Computed values

[r2SCAN] HfMo2N3 in C2/m: shortest distance from Hf to its first shell of neighbours = 2.186 Å, longest distance from Hf to its first shell of neighbours = 2.277 Å
[PBEsol] rutile HfO2: bulk modulus = 231 GPa [measured: HfO2 (PbCl2 type, Pnma): bulk modulus 340 GPa]
[MACE-MPA-0 (machine-learned potential)] C3 Hf1 Nb1 Ta1 in P3m1, trigonal: elastic constant C44 = 229.1 GPa
[PBEsol] K4 Ni1 Pt1 in R-3m, rhombohedral, ε_[1-100] = +2%, uniaxial (remark: doubtful): density of states within about 0.2 eV of the Fermi level = 0.751 states/eV per atom, largest spin moment on one atom = 0.000 μB
[PBEsol] C2 Si1 Zr1 in R3m, rhombohedral, (0001)-plane biaxial strain: +4.5%: calculated smallest direct gap = 1.183 eV
[LDA] Al1 Ga1 O6 Sc2 in Cm, monoclinic: mean distance from the Sc site to its first shell of neighbours = 2.109 Å
[LDA] Fe1 P1 Se3 in R-3, rhombohedral, (0001)-plane biaxial strain: -1.5% (remark: doubtful): density of states within about 0.2 eV of the Fermi level = 0.510 states/eV per atom
[HSEsol] Li4Br3Cl in Pm-3m: calculated smallest direct gap = 6.297 eV
[PBEsol] Ga1 N4 Sc2 Y1 in Cm, monoclinic: hole mass (harmonic mean over directions) = 0.616 m_e
[PBE] simple cubic Bi in Pm-3m, cubic, input structure in space group P21/m: density = 9.856 g/cm³, mean distance to the nearest neighbour = 3.278 Å, lattice constant a = 3.278 Å, shortest distance from Bi to another atom = 3.278 Å [measured: Bi (trigonal, R-3m): density 9.75 g/cm³ (298 K)]
[PBE] GaAlP2 in P-4m2, -0.5% biaxial strain in the (001) plane: strain normal to the (001) plane = 0.462 %
[PBE] Co2VSi in Fm-3m: density of states within about 0.2 eV of the Fermi level = 0.922 states/eV per atom, mean Fermi velocity = 2.046 10⁵ m/s, spin polarisation near the Fermi level = 35.08 %, largest spin moment on one atom = 1.024 μB
[PBEsol] γ-LiBO2, ε = -1.5% along [001], all other strain components zero (remark: doubtful: the pseudopotential, basis or grid may have caused an error): lowest optical phonon at the zone centre (negative if imaginary) = 299.0 cm⁻¹
[PBE] TiTaAl4 in Amm2, -1% biaxial strain in the (010) plane: calculated band gap = 0.00 eV
[RPBE] BaCdPF in P4/nmm: formation energy = -1.77 eV per atom
[PBEsol] InGaAl2O6 in Cm, +4.5% biaxial strain in the (100) plane, other dimensions held: energy relative to the unstrained cell = 50.42 meV/atom, mean in-plane stress, positive in tension = 15.24 GPa
[LDA] ZrSiO4 in I-4m2: volume = 11.1 Å³ per atom [measured: ZrSiO4 (I41/amd): volume 10.90 Å³/atom (diffraction)]
[PBE] Hf4 N7 Nb1 Zr2 in C2/m, monoclinic, ε_[001] = +3%, uniaxial: volume = 11.8 Å³ per atom
[MACE-MPA-0 (machine-learned potential)] S4 Se4 Ti1 W3 in P-6m2, hexagonal (remark: doubtful: it includes the strain energy of another functional's geometry): formation energy = -0.73 eV per atom
[SevenNet-0 (machine-learned potential)] Na2 O1 in Pn-3m, cubic, constrained to the Ag2O lattice: elastic constant C11 = 33.90 GPa, elastic constant C12 = 56.20 GPa, elastic constant C44 = 9.97 GPa
[SevenNet-l3i5 (machine-learned potential)] Hf1 O10 Zr4 in Immm, orthorhombic: volume = 11.3 Å³ per atom
[PBE] orthorhombic ZnGeN2 in Pna2_1, orthorhombic, (001)-plane biaxial strain: +1.2%: lattice constant a = 5.577 Å, lattice constant b = 6.574 Å, lattice constant c = 5.220 Å, density = 5.762 g/cm³, mean distance to the nearest neighbour = 1.932 Å, shortest distance from Zn to its first shell of neighbours = 2.068 Å [measured: ZnGeN2 (Pna21): a = 5.467, b = 6.446, c = 5.191 Å (powder XRD, on the paper's own axes)]
[r2SCAN] Mn2 N1 Ni2 in Cmmm, orthorhombic: calculated band gap = 0.00 eV
[PET-OMat-S (machine-learned potential)] AgCuAl in P3m1: lowest optical phonon at the zone centre (negative if imaginary) = 87.93 cm⁻¹
[PBE] Cd2 Se3 Zn1 in I-4m2, tetragonal: lattice constant a = 4.259 Å, lattice constant c = 18.28 Å, density = 5.281 g/cm³, mean distance to the nearest neighbour = 2.593 Å, shortest distance from Cd to its first shell of neighbours = 2.670 Å, longest distance from Cd to its first shell of neighbours = 2.675 Å
[PBEsol+SOC] C2 Nb1 Ta1 in P-6m2, hexagonal, constrained to the TaNbN2 lattice: density of states within about 0.2 eV of the Fermi level = 0.717 states/eV per atom, mean Fermi velocity = 3.877 10⁵ m/s
[revPBE] O2 V1 in Fm-3m, cubic: density of states within about 0.2 eV of the Fermi level = 0.675 states/eV per atom, mean Fermi velocity = 1.419 10⁵ m/s, spin polarisation near the Fermi level = 100 %, largest spin moment on one atom = 1.130 μB
[PET-OMAD-S (machine-learned potential)] Al2 Ga3 N6 Sc1 in Cm, monoclinic, ε_[100] = +1.5%, uniaxial: volume = 11.6 Å³ per atom
[PBE] TiMoHf2 in Fm-3m: bulk modulus = 131 GPa
[LDA] B20 RuSi, (001)-plane biaxial strain: -0.75%: volume = 12.7 Å³ per atom
[PBE] NaCl-type GaN, (001)-plane biaxial strain: -3% (remark: without LO-TO splitting): highest zone-center phonon frequency = 345 cm⁻¹ [measured: unstrained GaN (F-43m): highest zone-centre phonon 552 cm⁻¹]
[r2SCAN] Ag1 Bi1 S2 in R-3m, rhombohedral: density = 7.116 g/cm³, mean distance to the nearest neighbour = 2.799 Å, lattice constant a = 4.027 Å, lattice constant c = 18.99 Å, mean distance from the Ag site to its 6 nearest neighbours = 2.785 Å [measured: a = 4.07, c = 19.06 Å (β, matildite); Ag1 Bi1 S2 (matildite, P-3m1): density 6.99 g/cm³ (calculated from X-ray cell)]